With PW91, we obtain for a (1 1 0)-oriented tetragonal WSi$_2$ surface (6.9 Å thick) a computed energy band gap of 0.00 eV. In the lab, WSi2 (hexagonal, P6222) shows a band gap of 0.4 eV (film, thermal gap from intrinsic region above 800 K, metastable phase, sheet resistivity vs temperature).
With r²SCAN, we obtain for Y$_4$Sc$_4$Si$_4$O$_{19}$F (space group P1) a largest on-site spin moment of 0.226 μ_B.
Calculations on FeSbAs (space group Pmn2$_1$) with GGA-PBE yield an average volume per atom of 18.1 Å³ per atom.
Calculations on YInP2 (space group R-3m) with PET-OMat-S (machine-learned potential) yield an elastic tensor component C$_{44}$ of 20.54 GPa.
Calculations on a (11$\bar{2}$0)-oriented AgAl surface (space group R$\bar{3}$m) (8.9 Å thick) with optB88-vdW yield a vacuum work function of 4.62 eV.
With r2SCAN+D4, we obtain for the (0001) surface of Ag2In3 (space group P-3m1) (5.8 Å film) (remark: doubtful: it includes the strain energy of another functional's geometry) a γ$_{surf}$ of 0.60 J m-2.
Calculations on the neutral Se vacancy in Na$_2$SeO$_4$ (space group Fddd) (28-atom host supercell) with GGA-PBE yield a net spin magnetisation per cell of 6 μ_B and a largest on-site spin moment of 1.225 μ_B.
Calculations on Sc substituting for Mo in WMoS2Se2 (space group P-6m2) (1 in 4) with PET-OMat-S+D3(BJ) (machine-learned potential) yield a substitution energy E$_{sub}$ of -0.43 eV.
Calculations on W replacing Zr in HfZrAl (space group Ima2) (25% W doping) with GGA-PBE yield a density of electronic states g(E) within roughly 0.4 eV on either side of the Fermi level of 0.752 states/eV per atom.
With GGA-PBEsol, we obtain for Zr substituting for Hf in Mn2HfTiO6 (space group R3) (1 in 4) a net spin magnetisation per cell of 0.000 μ_B and a largest on-site spin moment of 4.495 μ_B.
With DFT-LDA, we obtain for RbC$_8$ (space group P6/mmm) (remark: without LO-TO splitting) a highest optical phonon frequency at Γ of 1396 cm-1. Experiment gives RbC8 (Fddd) a highest zone-centre phonon of 1490 cm⁻¹ (4 K, Raman).
Calculations on a (001) slab of FeS$_2$ (about 8 Å thick, with tellurium in place of the outermost sulfur) with DFT-LDA (remark: doubtful: the gap is so narrow that the bands may be crossed or inverted) yield a computed energy band gap of 0.10 eV.
With GGA-PBEsol, we obtain for a (0001) slab of Pb (about 15 Å thick, with germanium in place of the outermost lead) a density of electronic states g(E) within roughly 0.2 eV on either side of the Fermi level of 0.544 states/eV per atom.
Calculations on an ultrathin sheet of Ti$_2$N$_2$FBr (space group Pmm2) (layer count 2) with PBE+D3(BJ) yield a cleavage energy E$_{cl}$ of 0.34 J m-2.
Calculations on wurtzite Si$_{0.5}$Ge$_{0.5}$ (space group P6$_3$mc) with r²SCAN yield a computed energy band gap of 0.66 eV. Measurements on Si0.5Ge0.5 (alloy, amorphous) find an optical gap of 1.45 eV (film, hydrogenated a-Si,Ge:H, about 50 at.% Ge, glow discharge, Tauc plot).
Calculations on the (1 1 0) facet of roquesite (CuInS$_2$) (7.9 Å thick) with PBEsol+D3 yield an electron affinity of 4.50 eV. Experimentally, CuInS2 (chalcopyrite, I-42d) has an electron affinity of 4.04 eV.